DFT results

- MgGeN2 (R3m), +1% uniaxial strain along [0001]: HLE17 theoretical smallest direct gap 0.503 eV [experiment: MgGeN2 (Pna21): band gap 4.28 eV (film, optical transmittance)]
- CaMg2P2O8 (R-3, rhombohedral): HSE06 theoretical smallest direct gap 7.409 eV
- AgPO3 (C2/m), on the lattice of AgAsO3: r²SCAN-L theoretical smallest direct gap 0.729 eV
- ordered Cs0.4Li0.6I (C2/m, monoclinic), at 4 GPa: WC theoretical smallest direct gap 3.826 eV